Computed values

[PBE] Bh CoPt: magnetic moment per atom = 1.1 μB per atom [experiment: CoPt (CuAu type, P4/mmm): saturation moment per atom = 1 μB (0 K, ordered state)]
[LDA] FeNiBP (Pm, No. 6), at p = 8 GPa: calculated bandgap energy = 0.0 eV
[PBEsol] TiW2NbO8 (Pmmm, No. 47): density of states within about 0.4 eV of the Fermi energy = 0.484 states/eV per atom
[PBE] GeSiO4 (Cmmm), +3% shear strain between [001] and [010]: E_strained − E_unstrained = 3.692 meV atom⁻¹, shear stress = 4.447 GPa
[MACE-MPA-0 (machine-learned potential)] Al3B2P2As3 (R3m, No. 160): elastic tensor component C44 = 30.64 GPa, isotropic Poisson ratio (VRH) = 0.301, HV (empirical estimate) = 5.513 GPa, longitudinal acoustic velocity (polycrystalline average) = 6.108 km s⁻¹, transverse wave speed cT in a polycrystalline solid = 3.259 km s⁻¹, elastic Debye temperature θD = 407.6 K
[PBEsol] AgGeF6 (P-1): formation energy = -1.9 eV per atom
[PET-OMAD-S (machine-learned potential)] BiSb (P6_3/mmc, No. 194): formation energy = 0.1 eV per atom
[PBEsol] Ti3VO8 (Cmmm), -2.4% biaxial strain in the (100) plane: volume per atom = 10 Å3/atom
[optB88-vdW] rocksalt TaC (Fm-3m, No. 225): bulk modulus B0 = 325 GPa [experiment: bulk modulus = 344 GPa (room-temperature experiment of Brown et al. 1966)]
[r2SCAN] L12 AgAu3 (Pm-3m, No. 221), +1.5% (001) biaxial strain: density of states within about 0.2 eV of the Fermi energy = 0.252 states/eV per atom, Fermi-surface average of vF = 10.62 10⁵ m/s, E_strained − E_unstrained = 2.313 meV atom⁻¹, mean biaxial stress (tension positive) = 1.410 GPa
[PBE] Pd5Hg (P3m1), on the lattice of Ag5Hg (remark: doubtful): density of states within about 0.4 eV of the Fermi energy = 1.396 states/eV per atom
[r2SCAN] WHfSi2O8 (Imm2, No. 44): electron effective mass = 1.89 m_e
[r2SCAN] La2CuHfS6 (Fm-3m, No. 225) (remark: doubtful: it includes the strain energy of another functional's geometry): formation energy = -1.6 eV per atom
[PBE] CrTiCN (Cm, No. 8): density of states within about 0.4 eV of the Fermi energy = 0.352 states/eV per atom, largest local magnetic moment (spin contribution) = 1.697 Bohr magnetons
[PBE] Au2CuSn3 (R-3c, No. 167): formation energy = -0.1 eV per atom
[LDA] Y2InN3 (P-3m1, No. 164) (remark: doubtful): orientationally averaged effective hole mass (harmonic average) = 0.544 m_e